{"compound": "rhombohedral ScGaN2 (scandium gallium nitride)", "space_group": "R-3m, rhombohedral", "system": "(10-10) facet, thickness t = 5.4 Å", "method": "PBEsol", "theoretical bandgap [eV]": 0.89}
{"compound": "WP2", "space_group": "C2/m", "system": "(100) surface, 11.1 Å film", "method": "PBEsol", "theoretical bandgap [eV]": 0.00, "expt.": "bulk WP2 (Cmc21): band gap 0 eV (a metal, no gap)"}
{"compound": "MgO", "system": "(110) film, about 10 Å thick, with Zn for the outermost Mg", "method": "HSE06@PBE", "theoretical bandgap [eV]": 2.90}
{"compound": "ZrGeO4", "system": "(001) film, about 11 Å thick", "method": "PBEsol", "theoretical bandgap [eV]": 3.60}
{"compound": "rhombohedral Li2TaNbO6 (lithium tantalum niobium oxide)", "space_group": "R3, rhombohedral", "method": "HSE06", "theoretical bandgap [eV]": 5.04}
{"compound": "hexagonal MoPb2 intermetallic", "space_group": "P6422, hexagonal", "system": "(0001) facet, thickness t = 10.1 Å", "method": "revPBE", "theoretical bandgap [eV]": 0.00}
{"compound": "monoclinic Pb6S5Se (0 1 0) surface", "space_group": "C2/m, monoclinic", "system": "thickness t = 18.9 Å", "method": "RPBE", "theoretical bandgap [eV]": 0.16}
{"compound": "rhombohedral BiAlO3", "method": "optB88-vdW", "theoretical bandgap [eV]": 2.87}
{"compound": "rhombohedral Au6CdZrS6 (gold cadmium zirconium sulfide)", "space_group": "R3, rhombohedral", "method": "PBE0@PBE", "theoretical bandgap [eV]": 1.88}
{"compound": "rhombohedral ReRu intermetallic", "space_group": "R-3m, rhombohedral", "system": "(10-10) facet, thickness t = 5.5 Å", "method": "vdW-DF-C09", "theoretical bandgap [eV]": 0.00}
{"compound": "rhombohedral yttrium oxide (0001) surface", "space_group": "R-3c, rhombohedral", "system": "thickness t = 5.1 Å", "method": "HSE06@PBE", "theoretical bandgap [eV]": 3.48, "expt.": "bulk Y2O3 (Ia-3): band gap 5.6 eV (approximate)"}
{"compound": "trigonal Ge2SiC (11-20) surface", "space_group": "P3m1, trigonal", "system": "thickness t = 5.4 Å", "method": "PBE", "theoretical bandgap [eV]": 0.00}
{"compound": "Ag2S", "space_group": "Cmcm", "method": "HSE06@PBE", "theoretical bandgap [eV]": 1.53, "expt.": "Ag2S (α): band gap 0.9 eV (bulk, approximate)"}
{"compound": "wurtzite CdTe", "space_group": "P63mc", "method": "HSE06@PBE", "theoretical bandgap [eV]": 1.50, "expt.": "CdTe (wurtzite, P63mc): band gap 1.53 eV (nanostructure, micro-photoluminescence)"}
{"compound": "CuPt-ordered GaAlAs2", "space_group": "R3m", "system": "(11-20) surface, 8.0 Å film", "method": "HSE06@PBE", "theoretical bandgap [eV]": 1.66}
{"compound": "monoclinic ScGa2Al3N6 (scandium gallium aluminum nitride)", "space_group": "C2/m, monoclinic", "system": "(0 1 0) facet, thickness t = 8.9 Å", "method": "PBE0", "theoretical bandgap [eV]": 2.01}
{"compound": "Mo3S4Se2", "space_group": "Cm", "system": "sheet, 2 layers", "method": "LDA", "theoretical bandgap [eV]": 1.13}
{"compound": "gallium antimonide", "system": "(100) film, t ≈ 11 Å, outermost Sb atoms replaced with As", "method": "LDA", "theoretical bandgap [eV]": 0.00}
{"compound": "Hf3TiO8", "space_group": "I-42m", "method": "optB88-vdW", "theoretical bandgap [eV]": 3.32}
{"compound": "GeSiO4", "space_group": "Cmmm", "system": "(010) surface, 6.1 Å film", "method": "PBE0@PBE", "theoretical bandgap [eV]": 5.15}
{"compound": "In5P3As2", "space_group": "R3m", "system": "(11-20) surface, 8.4 Å film", "method": "PBEsol", "theoretical bandgap [eV]": 1.09, "expt.": "In5P3As2 (alloy, F-43m): band gap 0.93 eV (film, 4 K, photoluminescence)"}
{"compound": "ilmenite-type lithium niobate (10-11) surface", "space_group": "R-3, rhombohedral", "system": "thickness t = 13.0 Å", "method": "r²SCAN+D3(BJ)", "theoretical bandgap [eV]": 4.13, "expt.": "bulk LiNbO3 (ferroelectric, congruent, R3c): optical gap 3.94 eV (UV-VIS absorption)"}
{"compound": "Ge2SSe", "space_group": "P21/m", "method": "HSE06@PBE", "theoretical bandgap [eV]": 1.42, "expt.": "Ge2SSe (alloy, Pnma): band gap 1.38 eV (polarised absorption and photoreflectance)"}
{"compound": "rhombohedral InCu3O2 (indium copper oxide)", "space_group": "R-3m, rhombohedral", "system": "(0001) facet, thickness t = 6.5 Å", "method": "PBE+U", "theoretical bandgap [eV]": 1.42}